DFT (PBE) gives InGa2SbAs2 (space group P3m1) a lattice parameter a of 4.282 angstrom, a cell parameter along the c axis of 10.49 angstrom, a density ρ of 5.242 g cm⁻³, an average distance from each atom to its closest neighbor of 2.542 angstrom and a closest atom–atom distance of 2.488 angstrom.
PBE+D3(BJ) predicts that a Br_Cl center in β-ZrNCl (sublattice concentration 1/8) has a lattice parameter a of 3.605 angstrom, a cell parameter along the c axis of 27.83 angstrom, a doped-site bond distance d_avg, averaged over the 6 nearest neighbours of 3.035 angstrom and a ΔV/V (per-atom volumes) of 1.317 %.
DFT (PBEsol) gives InCo (space group Pm-3m) a lattice parameter a of 3.075 angstrom, a density ρ of 9.920 g cm⁻³, an average distance from each atom to its closest neighbor of 2.663 angstrom and a closest atom–atom distance of 2.663 angstrom.
DFT (PBE) predicts that spinel CdIn₂O₄ has a lattice parameter a of 9.316 angstrom. As measured, it has a = 9.167 Å (spinel).
PBE+D3(BJ) predicts that a Sb_Hf center in trigonal HfTiS₄ (space group No. 164) (11.1% Sb substitution) has a lattice parameter a of 3.502 angstrom, a cell parameter along the c axis of 11.28 angstrom, a doped-site bond distance d_avg, averaged over the 6 nearest neighbours of 2.565 angstrom and a ΔV/V (per-atom volumes) of 0.528 %.
DFT (PBEsol) gives orthorhombic TiGeO₄ (space group No. 65) a lattice parameter a of 6.401 angstrom, a lattice parameter b of 6.428 angstrom, a cell parameter along the c axis of 2.891 angstrom, a density ρ of 5.150 g cm⁻³, an average distance from each atom to its closest neighbor of 1.912 angstrom and a mean separation ⟨d⟩ between titanium and its 6 closest neighbors of 1.947 angstrom.
DFT (r2SCAN) gives Sn substituting for Al in AlInGa2O6 (space group R3) (1 in 4) a lattice parameter a of 5.128 angstrom, a cell parameter along the c axis of 13.77 angstrom, a doped-site bond distance d_avg, averaged over the 6 nearest neighbours of 2.077 angstrom and a ΔV/V (per-atom volumes) of 3.721 %.
DFT (PBE) gives orthorhombic CdMgZn₂Se₂Te₂ (space group No. 35) a lattice parameter a of 8.614 angstrom, a lattice parameter b of 8.711 angstrom and a cell parameter along the c axis of 6.186 angstrom.
DFT (PBE) gives tetragonal Pt₆GaSn (space group No. 123) a lattice parameter a of 4.003 angstrom and a cell parameter along the c axis of 7.996 angstrom.
DFT (PBE) predicts that trigonal Hf₂ZrCN₂ (space group No. 164) has a lattice parameter a of 3.251 angstrom, a cell parameter along the c axis of 7.952 angstrom, a density ρ of 11.14 g cm⁻³, an average distance from each atom to its closest neighbor of 2.295 angstrom and a closest atom–atom distance of 2.288 angstrom.
DFT (PBEsol) predicts that a F_O center in hexagonal CaHgOS (space group No. 186) (ε_biaxial = +1.6%, strain plane (0001) in the ordered-cell basis, F doping level 25%) has a lattice parameter a of 3.895 angstrom, a cell parameter along the c axis of 12.33 angstrom, a doped-site bond distance d_avg, averaged over the 4 nearest neighbours of 2.459 angstrom and a ΔV/V (per-atom volumes) of 2.753 %.
DFT (PBE) gives rhombohedral Zn₂SSe (space group No. 160) a lattice parameter a of 3.948 angstrom and a cell parameter along the c axis of 19.36 angstrom.
rev-vdW-DF2 predicts that monoclinic Sn₂SSe (space group No. 11) has a lattice parameter a of 4.407 angstrom, a lattice parameter b of 4.120 angstrom, a cell parameter along the c axis of 11.48 angstrom, a density ρ of 5.551 g cm⁻³, an average distance from each atom to its closest neighbor of 2.704 angstrom and a β angle of the conventional unit cell of 90.01 deg.
DFT (PBEsol) predicts that Hf substituting for Nb in ilmenite-type LiNbO3 (space group R-3) (1 in 8) has a lattice parameter a of 5.215 angstrom, a cell parameter along the c axis of 14.15 angstrom, a doped-site bond distance d_avg, averaged over the 6 nearest neighbours of 2.071 angstrom and a ΔV/V (per-atom volumes) of 0.802 %.
DFT-LDA gives a Sb_Se center in trigonal Mg₆S₅Se (space group No. 156) (sublattice concentration 1/4) a lattice parameter a of 3.996 angstrom, a cell parameter along the c axis of 19.72 angstrom, a doped-site bond distance d_avg, averaged over the 4 nearest neighbours of 2.707 angstrom and a ΔV/V (per-atom volumes) of 1.012 %.
DFT (PBE) predicts that Hf4CN3 (space group Pm-3m) has a lattice parameter a of 4.573 angstrom.
DFT (PBEsol) gives a N_O center (next to 2 Nb) in orthorhombic Pb₂FeNbO₆ (space group No. 25) (8.33% N substitution) (remark: not the ground state) a lattice parameter a of 3.975 angstrom and a lattice parameter b of 7.835 angstrom.
DFT (PBEsol) predicts that Al substituting for Co in Co2NiSi6 (space group P-3m1) (25% Al) has a lattice parameter a of 3.753 angstrom, a cell parameter along the c axis of 9.890 angstrom, a doped-site bond distance d_avg, averaged over the 8 nearest neighbours of 2.643 angstrom and a ΔV/V (per-atom volumes) of 6.440 %.
DFT (PBEsol) gives rock-salt PbTe (space group Fm-3m) a lattice parameter a of 6.445 angstrom. When PbTe (Fm-3m) is measured, a = 6.46 Å (single crystal, 300 K).
DFT (PBE) gives tetragonal BaCu₂Se₂ (space group No. 139) a lattice parameter a of 4.085 angstrom and a cell parameter along the c axis of 13.22 angstrom. In the lab, it shows a = 4.04 Å.
DFT (PBEsol) gives hcp Co (space group No. 194) a lattice parameter a of 2.452 angstrom, a cell parameter along the c axis of 3.961 angstrom, a density ρ of 9.490 g cm⁻³, an average distance from each atom to its closest neighbor of 2.434 angstrom and a closest atom–atom distance of 2.434 angstrom. As measured, Co (P63/mmc) has a = 2.51 Å (hexagonal) and a density of 8.85 g/cm³ (α, hexagonal, 293 K).
DFT (r2SCAN) predicts that Ge substituting for Al (site 2 of 2) in In2AlN3 (space group P3m1) (1 in 6) has a lattice parameter a of 3.404 angstrom, a cell parameter along the c axis of 16.74 angstrom, a doped-site bond distance d_avg, averaged over the 4 nearest neighbours of 1.988 angstrom and a ΔV/V (per-atom volumes) of 1.141 %.
DFT (r2SCAN) predicts that CuPt-ordered GaAlAs2 (space group R3m) has a lattice parameter a of 4.011 angstrom and a cell parameter along the c axis of 19.65 angstrom.
DFT (PBE) predicts that rhombohedral Al₇P₄As₃ (space group No. 160) has a lattice parameter a of 3.961 angstrom and a cell parameter along the c axis of 67.92 angstrom.